Volume: theory against experiment

CsDy(C2O4)(SO4)·H2O (P21/c): calculated: r2SCAN+rVV10 13.03 Å³/atom; r2SCAN meta-GGA 13.39 Å³/atom | lab: 13.48 Å³/atom (273 K, diffraction)
Ho5Ni2Sb (I4/mcm): calculated: r2SCAN meta-GGA 23.58 Å³/atom; GGA-PBE 23.92 Å³/atom | lab: 23.85 Å³/atom (diffraction)
Nb9Mn2Ge8 (Pnma): calculated: r2SCAN meta-GGA 16.41 Å³/atom | lab: 16.22 Å³/atom (diffraction)
C8H20Cu2I2N4S4 (P-1): calculated: r2SCAN+rVV10 12.02 Å³/atom; PET-OMat-S+D3(BJ) (machine-learned potential) 11.81 Å³/atom; rVV10 12.18 Å³/atom | lab: 12.75 Å³/atom (296 K, diffraction)
C10H10Cu2O12 (P21/c): calculated: r2SCAN+rVV10 9.69 Å³/atom | lab: 10.19 Å³/atom (298 K, diffraction)
CsZnPO4 (Pna21): calculated: r2SCAN+rVV10 16.43 Å³/atom; HSE06 hybrid DFT 17.13 Å³/atom; r2SCAN meta-GGA 16.8 Å³/atom | lab: 16.83 Å³/atom (diffraction)
MnNb4S8 (P63/mmc): calculated: r2SCAN meta-GGA 18.75 Å³/atom | lab: 18.39 Å³/atom (diffraction)
BaAl2Ge2O8 (C2/c): calculated: r2SCAN meta-GGA 15.24 Å³/atom | lab: 15.11 Å³/atom (diffraction)